Crystal & Space group & System & Theory & Remark & Result & experimental value \\
\hline
MnFe & Cmmm & - & PBEsol & doubtful & magnetic moment per atom 0.00 Bohr magnetons per atom & - \\
ZrAuIn & F-43m, no. 216 & ε_biax = -2.25% in the (111) plane & LDA & - & strain energy Es 17.80 meV/atom; half-trace of the in-plane stress tensor (compression negative) -5.791 GPa & - \\
ZrAgNi4 & F-43m, no. 216 & - & HSE06 & - & calculated bandgap 0.00 eV & - \\
Cd3SnS2Te2 & P3m1, no. 156 & pressurized to 6 GPa & GW (G0W0@HSE06) & - & calculated bandgap 1.00 eV & - \\
hexagonal-diamond Ge & P63/mmc & -1.2% biaxial strain in the (11-20) plane & SevenNet-l3i5 (machine-learned potential) & without LO-TO splitting & top zone-centre optical mode 225 cm^-1 & unstrained Ge (4-layer polytype, P63/mmc): highest zone-centre phonon = 299 cm⁻¹ (powder, Raman) \\
InGaNAs & R3m, no. 160 & ε_biax = -3% in the (0001) plane & r2SCAN+D4 & - & volume per atom 18.1 A^3/atom & - \\
CsK2Cu3As2 & R-3m, no. 166 & - & LDA & doubtful: it includes the strain energy of another functional's geometry & alloy formation enthalpy from the R-3m parent compounds K3Cu3As2 and Cs3Cu3As2 -20.39 meV/atom & - \\
Na2Li2TiO4 & C2/m, no. 12 & - & PET-OMat-S (machine-learned potential) & - & volume per atom 11.2 A^3/atom & - \\
AlP & P4_2/mnm, no. 136 & - & GFN1-xTB (tight binding) & - & volume per atom 22.5 A^3/atom & - \\
Ru6Zn4SiGe & C2/m, no. 12 & - & r2SCAN & - & Si–neighbour distance averaged over the 8 closest atoms 2.506 Å; Ge–neighbour distance averaged over the 8 closest atoms 2.533 Å & - \\
ilmenite-type ZnGeO3 & R-3, no. 148 & +2.4% (0001) biaxial strain, out-of-plane dimension fixed & HSE06 & - & calculated bandgap 3.88 eV & - \\
GeSi5C2 & Amm2, no. 38 & fixed SnSi5C2 cell & GFN1-xTB (tight binding) & doubtful: it relaxed to a cell whose proportions differ from the given one's by over 8% & lowest zone-centre optic mode frequency (negative when imaginary) -122.2 cm^-1 & - \\
BeCdZn2S4 & Amm2, no. 38 & - & HSE06+BSE & - & n(589 nm) with excitonic effects 2.574 & - \\
TiRhAs & P-62m, no. 189 & - & HSE06 & - & volume per atom 14.8 A^3/atom & TiRhAs (Pnma): volume = 14.88 Å³/atom (diffraction) \\
orthorhombic-I HfO2 & Pbca, no. 61 & - & DD-RSH-CAM & - & calculated minimum vertical band gap 7.217 eV & HfO2 (phase not stated): smallest direct gap = 5.9 eV \\
NbNiCo4 & F-43m, no. 216 & - & PET-OMat-S (machine-learned potential) & - & polycrystalline longitudinal sound velocity 5.664 km/s; shear sound speed (polycrystalline) 2.910 km/s; ΘD (elastic) 423.4 K & - \\
LaOH & R-3m, no. 166 & - & HSE06 & - & formation energy -2.32 eV per atom & - \\
W2C3 & P63/mmc & - & HSE06+D3(BJ) & - & volume per atom 9.2 A^3/atom & - \\
MgZr3C & Pm-3m, no. 221 & - & MS-PBEl & - & volume per atom 19.5 A^3/atom & - \\
CuInTe2 & I-42d & -1% biaxial strain in the (110) plane & HSE06 & without LO-TO splitting & top zone-centre optical mode 175 cm^-1 & - \\
HfWCu & P4/nmm, no. 129 & - & HSE06 & - & formation energy -0.08 eV per atom & - \\
Rb2Zn2OSe2 & C2/m, no. 12 & -1% [100] uniaxial strain & HSE06 & - & calculated minimum vertical band gap 3.077 eV & - \\
Al4N3P & Pm, no. 6 & ε_biax = +3% in the (001) plane & r2SCAN & without LO-TO splitting & top zone-centre optical mode 700 cm^-1 & - \\
face-centered cubic Zr & - & - & r2SCAN & - & volume per atom 23.3 A^3/atom & Zr (Im-3m): volume = 23.72 Å³/atom (diffraction) \\
Ba2HfZrO6 & P4/mmm, no. 123 & - & HSE06+BSE & - & Eb^exc of the direct-exciton ground state 0.491 eV; n(589 nm) with excitonic effects 2.231 & - \\
rutile GeO2 & P42/mnm & +1% biaxial strain in the (110) plane & HSE06 & - & calculated minimum vertical band gap 3.415 eV & unstrained GeO2 (rutile, P42/mnm): band gap = 4.6 eV (single crystal, spectroscopic ellipsometry) \\
Mg2Ta2O7 & C2/m, no. 12 & - & HSE06 & - & calculated minimum vertical band gap 5.805 eV; directionally averaged hole effective mass (harmonic mean) 1.540 mₑ; Voigt–Reuss–Hill shear modulus 31.64 GPa; aggregate Young's modulus Y (VRH) 86.82 GPa; Poisson's ratio (Voigt–Reuss–Hill average) 0.372; polycrystalline longitudinal sound velocity 5.171 km/s & - \\
GaZn2Ge & R3m, no. 160 & fixed GaAl2Ge cell & r2SCAN & - & ρ0λ within the basal plane 9.217 10⁻¹⁶ Ω m²; ρ0λ along c 6.330 10⁻¹⁶ Ω m² & - \\
La2SnSi3Sb2 & Fmmm, no. 69 & - & r2SCAN & - & formation energy -0.28 eV per atom & - \\
RbTaSCl4 & C2 & +1% biaxial strain in the (010) plane & PBEsol & - & lattice parameter a 11.73 Å; unit-cell parameter b 5.066 Å; length of lattice vector c 7.097 Å; density ρ 3.736 g/cm^3; average nearest-neighbor distance 2.460 Å; smallest first-neighbour distance of chlorine 2.361 Å & - \\
Sr2SnGaSi & Pm, no. 6 & - & HSE06 & - & DOS near EF (about ±0.2 eV) 0.330 states/eV per atom; Voigt–Reuss–Hill shear modulus 29.33 GPa; aggregate Young's modulus Y (VRH) 70.74 GPa; Poisson's ratio (Voigt–Reuss–Hill average) 0.206; polycrystalline longitudinal sound velocity 4.127 km/s; shear sound speed (polycrystalline) 2.511 km/s & - \\
Au2CdSiSe2Te2 & Fmm2, no. 42 & - & HSE06 & - & calculated bandgap 0.33 eV & - \\